DFT results

HISS run on monoclinic F6In2Zr (space group No. 12), Br(F) center (site 1 of 2), 1 in 18 finished: calculated widest DOS gap near the Fermi level E_F = 3.885 eV, calculated occupied-unoccupied gap = 3.885 eV
HSE06 run on trigonal F6Na2Ti (space group No. 162), O(F) center, 1 in 18 finished: calculated widest DOS gap near the Fermi level E_F = 3.567 eV, calculated occupied-unoccupied gap = 3.567 eV, total spin magnetic moment of the cell = 1 μB, maximum atom-resolved spin moment = 0.848 μB
SOGGA run on β-Ge3N4 (space group P63/m), Li substituting for Ge, 1 in 18 finished: calculated widest DOS gap near the Fermi level E_F = 1.673 eV, calculated occupied-unoccupied gap = 0.000 eV
HSE06 run on Ba2Zr2O5 (space group P4/mmm), Ca substituting for Ba (8-fold site), 1 in 8 finished: calculated widest DOS gap near the Fermi level E_F = 2.639 eV
HSE06 run on RaBiO2I (space group Cmcm) finished: calculated widest DOS gap near the Fermi level E_F = 3.899 eV, calculated occupied-unoccupied gap = 3.899 eV
HSE06 run on trigonal Al5AsInSb5 (space group No. 156), Pb(Al) center (site 1 of 5), 1 in 20 finished: calculated widest DOS gap near the Fermi level E_F = 0.260 eV, calculated occupied-unoccupied gap = 0.000 eV
DD-r2SCANH run on chalcopyrite BCuS2 finished: calculated widest DOS gap near the Fermi level E_F = 2.826 eV, calculated occupied-unoccupied gap = 2.826 eV [experiment: band gap 3.61 eV (powder, UV-Vis diffuse reflectance)]
DD-PBE0 run on monoclinic In2S3 (space group No. 8) finished: calculated widest DOS gap near the Fermi level E_F = 2.167 eV, calculated occupied-unoccupied gap = 2.167 eV [experiment: In2S3 (β, I41/amd): band gap 2.1 eV (indirect)]
LDA run on LiNbO3-type O3SnZn, Ge(Sn) center, 1 in 8 finished: calculated widest DOS gap near the Fermi level E_F = 1.189 eV, calculated occupied-unoccupied gap = 1.189 eV [experiment: undoped O3SnZn (R3c): band gap 3.4 eV]
HSE06 run on monoclinic ordered Hg0.4Zn0.6Te (space group No. 8), Au(Hg) center (site 1 of 2), 1 in 6 finished: calculated widest DOS gap near the Fermi level E_F = 0.978 eV, calculated occupied-unoccupied gap = 0.000 eV
HSE06 run on tetragonal ordered Sn0.375Si0.625 (space group No. 121) finished: calculated widest DOS gap near the Fermi level E_F = 1.028 eV, calculated occupied-unoccupied gap = 1.028 eV
r²SCAN run on ScAgCr2O8 (space group I-4m2), V substituting for Cr (site 2 of 2), 1 in 6 finished: calculated widest DOS gap near the Fermi level E_F = 0.796 eV, calculated occupied-unoccupied gap = 0.000 eV